First-principles data

Cs₂U₂O₇ (space group C2/m)
functional: r²SCAN
a: 14.58 angstrom
unit cell dimension b: 4.338 angstrom
lattice parameter c: 7.554 angstrom
mass per unit volume: 6.480 g/cm^3
mean NN distance: 2.153 angstrom
angle β between the conventional lattice vectors a and c: 113.6 deg

ZrNb₃Si₂ (space group Fmm2), under biaxial strain of -1% in the (010) plane
functional: r²SCAN
a: 5.103 angstrom
unit cell dimension b: 9.029 angstrom
lattice parameter c: 8.705 angstrom
mass per unit volume: 7.057 g/cm^3
mean NN distance: 2.631 angstrom
shortest center-to-vertex distance in the Nb coordination polyhedron: 2.639 angstrom

Ca₂PdIrIn (space group Pmmn), Pmmn ordered phase, 0% dissimilar pairs
functional: r²SCAN
a: 4.354 angstrom
unit cell dimension b: 5.876 angstrom
lattice parameter c: 17.66 angstrom
mass per unit volume: 7.254 g/cm^3
mean NN distance: 2.807 angstrom

Ba₂Mg₄CoPt (space group Pm)
functional: PBEsol
a: 8.660 angstrom
unit cell dimension b: 8.123 angstrom
lattice parameter c: 8.666 angstrom
mass per unit volume: 5.171 g/cm^3
mean NN distance: 2.824 angstrom
angle β between the conventional lattice vectors a and c: 98.51 deg

Pt₃Ni₃Cd₂ (space group Pmmm), FM spin arrangement
functional: PBEsol
a: 3.781 angstrom
unit cell dimension b: 3.916 angstrom
lattice parameter c: 7.667 angstrom
mass per unit volume: 14.43 g/cm^3
mean NN distance: 2.675 angstrom

Ti₇Mn₂ (space group C2/m), under biaxial strain of +0.8% in the (001) plane
functional: r²SCAN
a: 10.16 angstrom
unit cell dimension b: 3.065 angstrom
lattice parameter c: 9.546 angstrom
mass per unit volume: 5.263 g/cm^3
mean NN distance: 2.536 angstrom
shortest center-to-vertex distance in the Ti coordination polyhedron: 2.488 angstrom

CuRuBr6 (space group C2/m)
functional: r2SCAN+rVV10
a: 6.556 angstrom
unit cell dimension b: 10.75 angstrom
lattice parameter c: 6.579 angstrom
mass per unit volume: 5.040 g/cm^3
mean NN distance: 2.424 angstrom
angle β between the conventional lattice vectors a and c: 113.7 deg

NbMoW₅ (space group Cm), under biaxial strain of +3% in the (001) plane
functional: r²SCAN
a: 8.042 angstrom
unit cell dimension b: 4.641 angstrom
lattice parameter c: 6.833 angstrom
mass per unit volume: 15.70 g/cm^3
mean NN distance: 2.672 angstrom
shortest center-to-vertex distance in the Nb coordination polyhedron: 2.704 angstrom

SrPdCu₄ (space group P6̄m2), under biaxial strain of -0.75% in the (0001) plane
functional: r²SCAN
a: 5.195 angstrom
lattice parameter c: 4.137 angstrom
mass per unit volume: 7.696 g/cm^3
mean NN distance: 2.616 angstrom
shortest center-to-vertex distance in the Pd coordination polyhedron: 2.579 angstrom
longest Pd bond length in the first coordination shell: 2.579 angstrom

Cs₂NaSmCl₆ (space group Fm3̄m), pressurized to 6 GPa
functional: PBEsol
a: 10.12 angstrom
mass per unit volume: 4.177 g/cm^3
mean NN distance: 2.717 angstrom
shortest center-to-vertex distance in the Cl coordination polyhedron: 2.492 angstrom
longest Cl bond length in the first coordination shell: 2.569 angstrom
ΔV/V: -16.49 %
observed: Cs2NaSmCl6 (cubic elpasolite, Fm-3m) at ambient pressure: a = 10.834 Å (300 K)

C₆N₆O₃ (space group P2₁/c), pressurized to 2 GPa
functional: r2SCAN+D3(BJ)
a: 13.05 angstrom
unit cell dimension b: 8.495 angstrom
lattice parameter c: 6.248 angstrom
mass per unit volume: 1.964 g/cm^3
mean NN distance: 1.271 angstrom
shortest center-to-vertex distance in the N coordination polyhedron: 1.152 angstrom
observed: C6N6O3 (P21/c): a = 13.639, b = 8.899, c = 6.925 Å (single crystal, 293 K, single-crystal diffraction, on the paper's own axes)

Hg₄SrAs₂ (space group R3̄m), -1.6% [112̄0] uniaxial strain
functional: r²SCAN
a: 5.054 angstrom
lattice parameter c: 24.56 angstrom
mass per unit volume: 9.675 g/cm^3
mean NN distance: 2.926 angstrom
shortest center-to-vertex distance in the As coordination polyhedron: 2.837 angstrom
longest As bond length in the first coordination shell: 3.616 angstrom

TiTa2Mo6 (space group P-31m)
functional: r²SCAN
a: 7.735 angstrom
lattice parameter c: 2.810 angstrom
mass per unit volume: 11.24 g/cm^3
mean NN distance: 2.722 angstrom

Cd4S2SeTe (space group P3m1), -3% uniaxial strain along [0001]
functional: PBEsol
a: 4.315 angstrom
lattice parameter c: 13.56 angstrom
mass per unit volume: 5.469 g/cm^3
mean NN distance: 2.570 angstrom
shortest center-to-vertex distance in the Cd coordination polyhedron: 2.514 angstrom
longest Cd bond length in the first coordination shell: 2.786 angstrom

CaRuO₄ (space group I4₁/amd), under biaxial strain of -2% in the (001) plane
functional: r²SCAN
a: 7.229 angstrom
lattice parameter c: 6.610 angstrom
mass per unit volume: 3.945 g/cm^3
mean NN distance: 1.859 angstrom
shortest center-to-vertex distance in the Ru coordination polyhedron: 1.767 angstrom
longest Ru bond length in the first coordination shell: 1.767 angstrom

K3TeO3F3 (space group R3), +3% biaxial strain in the (0001) plane
functional: HSE06
a: 6.480 angstrom
lattice parameter c: 14.86 angstrom
mass per unit volume: 3.225 g/cm^3
mean NN distance: 2.163 angstrom
shortest center-to-vertex distance in the F coordination polyhedron: 2.015 angstrom
longest F bond length in the first coordination shell: 2.015 angstrom